Task: estimate the HSE06+D3 result for B20 chromium monosilicide.
Answer: lattice constant a 4.581 Å
Measurements on it find a = 4.629 Å (cubic B20, X-ray diffraction).

Task: estimate the revTPSS result for beryllium bromide [Ibam] (remark: it relaxed far from the starting structure).
Answer: lattice constant a 7.120 Å, lattice constant b 12.978 Å and lattice constant c 5.589 Å
Experiment gives it a = 5.569, b = 10.405, c = 5.543 Å (diffraction, on the paper's own axes).

Task: estimate the HISS result for spinel cadmium ferrite [Fd-3m] (using the r2SCAN+U-optimized structure).
Answer: calculated band gap 4.4 eV
In the lab, it shows a band gap of 2.3 eV (n-type).

Task: estimate the r²SCAN+rVV10 result for Rb2In2(Te4O10)(TeO3)2 [P-1].
Answer: cohesive energy 4.04 eV per atom

Task: estimate the r2SCAN result for CsCuS6 [P-1].
Answer: cohesive energy 3.19 eV per atom

Task: estimate the r²SCANh result for zirconium germanate [I41/a].
Answer: calculated least direct gap 5.74 eV

Q: What does rev-vdW-DF2 give for lutetium oxide [Ia-3]?
A: The volume is 14 Å³/atom.
When it is measured, the volume is 14.04 Å³/atom (diffraction).

Q: What does PBEsol give for gadolinium nitride [Fm-3m]?
A: The net magnetic moment is 3.5 μB/atom.
In experiments on it, the saturation moment per atom is 3.3 μB (0 K).

Q: What does PBE+D3 give for titanium nitride?
A: The formation energy is -1.9 eV/atom.
Measurements on it find a formation enthalpy of -338 kJ/mol (rock-salt (B1), 293 K).

Q: What does r2SCAN give for iridium(III) sulfide [Pbcn]?
A: The cohesive energy is 5.11 eV per atom.
Measurements on it find a cohesive energy of 5.06 eV per atom.

Task: estimate the r2SCAN result for monoclinic GaTe [C2/m].
Answer: longitudinal speed of sound 2.44 km/s, transverse speed of sound 1.45 km/s and Debye temperature 131 K
Experiment gives it a Debye temperature of 158 K (monoclinic).

Q: What does r2SCAN give for YbP [Fm-3m]?
A: The lattice constant a is 5.607 Å.
When YbP (Fm-3m) is measured, a = 5.551 Å (diffraction).

Q: What does PBE give for iridium diselenide [Pnma]?
A: The volume is 20 Å³/atom.
In experiments on it, the volume is 19.35 Å³/atom (diffraction).

Q: What does HSE06 give for rutile titanium dioxide [P42/mnm] (at the r²SCAN equilibrium geometry)?
A: The calculated band gap is 3.4 eV.
When it is measured, the band gap is 3.03 eV (rutile, bulk).

Q: What does PBEsol give for Lu5Ge3 [P63/mcm]?
A: The formation energy is -0.8 eV/atom.
Experimentally, Lu5Ge3 (P63/mcm) has a formation enthalpy of -745 kJ/mol (give or take 0.023, at 298 K).

Q: What does MS2 give for RbCuZrSe3 [Cmcm]?
A: The volume is 25 Å³/atom.

Task: estimate the PBE result for GdAg2 [I4/mmm].
Answer: volume 22 Å³/atom
In the lab, GdAg2 (I4/mmm) shows a volume of 21.84 Å³/atom (diffraction).

Task: estimate the r²SCAN+D3 result for CsGdZnTe3 [Cmcm].
Answer: lattice constant a 4.414 Å, lattice constant b 16.771 Å and lattice constant c 11.720 Å
Measurements on it find a = 4.416, b = 16.715, c = 11.699 Å (153 K, X-ray diffraction, on the paper's own axes).

Q: What does PBE give for pyrochlore yttrium dititanate?
A: The volume is 12 Å³/atom.
Measurements on it find a volume of 11.70 Å³/atom (293 K, diffraction).

Q: What does r²SCANh give for cubic nickel chromite?
A: The spin moment of Ni is 1.66 μB and the spin moment of Cr is 2.42 μB.
In experiments on NiCr2O4 (Fddd), the ordered moment is 1.83 μB (for Ni, 2 K, neutron powder diffraction) and the ordered moment is 1.49 μB (for Cr, 2 K, neutron powder diffraction).

Task: estimate the PBE+D3 result for AgBiP2Se6 [R-3].
Answer: formation energy -0.2 eV/atom

Q: What does LDA give for rubidium hexafluorozirconate [P-3m1] (remark: the highest of several in any direction)?
A: The LO phonon at Γ is 598 cm⁻¹.

Task: estimate the r2SCAN result for orthorhombic iodine.
Answer: electronic permittivity 9.02

Q: What does r2SCAN give for thallium selenoiodide [P4/mnc]?
A: The lattice constant c is 9.845 Å.
Experiment gives it a = 9.18, c = 9.68 Å.

Task: estimate the HISS result for rock-salt chromium nitride [Fm-3m] (at the r²SCAN equilibrium geometry).
Answer: calculated least direct gap 2.55 eV

Task: estimate the r²SCANh result for CrB-type yttrium monosilicide.
Answer: formation energy -0.9 eV/atom
Experiment gives it a formation enthalpy of -135 kJ/mol (298 K).

Q: What does HSE06+D3 give for Ba2GdInTe5 [Cmc21]?
A: The lattice constant a is 4.493 Å, the lattice constant b is 19.771 Å and the lattice constant c is 13.918 Å.
In the lab, Ba2GdInTe5 (Cmc21) shows a = 4.501 Å (153 K, X-ray diffraction, on the paper's own axes).

Q: What does HSE06 give for chalcocyanite (copper sulfate) (structure relaxed with r2SCAN+rVV10) (remark: on the structure from r²SCAN+rVV10, of the electrons alone, at long wavelengths)?
A: The refractive index is 1.74 and the birefringence is 0.0201.
Measurements on it find a refractive index of 1.733 (chalcocyanite, at 589 nm).

Q: What does BLYP give for bct indium?
A: The volume is 31 Å³/atom.
In the lab, it shows a volume of 26.02 Å³/atom (diffraction).

Task: estimate the HSE06+D3 result for monoclinic tungsten trioxide [P21/c].
Answer: formation energy -2.0 eV/atom
In experiments on WO3 (P21/c), the formation enthalpy is -842.7 kJ/mol (monoclinic, 298 K).

Q: What does optB86b-vdW give for Lu5In3 [P63/mcm]?
A: The lattice constant a is 8.791 Å and the lattice constant c is 6.297 Å.

Q: What does HSE06+D3 give for NaCl-type rubidium bromide?
A: The isotropic shear modulus is 7.42 GPa, the isotropic Young's modulus is 19.3 GPa, the isotropic Poisson's ratio is 0.298, the elastic constant C11 is 41.6 GPa, the elastic constant C12 is 3.1 GPa and the elastic constant C13 is 3.1 GPa.
Experiment gives it a shear modulus of 6.46 GPa (rock salt, single crystal, 295 K, Hill average of single-crystal constants, ultrasonic pulse), a Young's modulus of 17 GPa (polycrystal, 298 K), a Poisson's ratio of 0.29 (polycrystal, 298 K), a C11 of 31.4 GPa (NaCl type, single crystal, 298 K) and a C12 of 5 GPa (295 K).